Simulation summary

r²SCAN+U run on CuMg32V7O40 (No. 83) finished: formation energy = -2.8 eV/atom
r2SCAN meta-GGA run on Ho2Ge2O7 (No. 12), (111)-oriented surface finished: surface energy = 1.2 J/m2
r²SCAN+U run on HoMnO3 (No. 62) finished: volume = 11 Å³/atom; vs experiment: HoMnO3 (P63cm): volume = 12.43 Å³/atom (diffraction)
r2SCAN meta-GGA run on TiO2 (No. 58), (100)-oriented surface finished: ionization energy = 8.0 eV; vs experiment: TiO2 (anatase, I41/amd): ionisation energy = 7.3 eV (valence band maximum relative to vacuum)
DFT (PBEsol) run on Y2O3 (No. 167) finished: net magnetic moment = 0.0 μB/atom
HSE06 hybrid DFT run on NaLiCuPO4 (P62) finished: calculated band gap = 4.4 eV
HSE06 hybrid DFT run on LuV6S8 (No. 164) finished: calculated band gap = 0.1 eV
r2SCAN meta-GGA run on Mn6Si5 (No. 72) finished: largest atomic moment = 3.30 μB, magnetisation = 1.29 T, size of the spin polarisation at Fermi level = 18 %, lead of parallel spins over the best other order = 15 meV per magnetic atom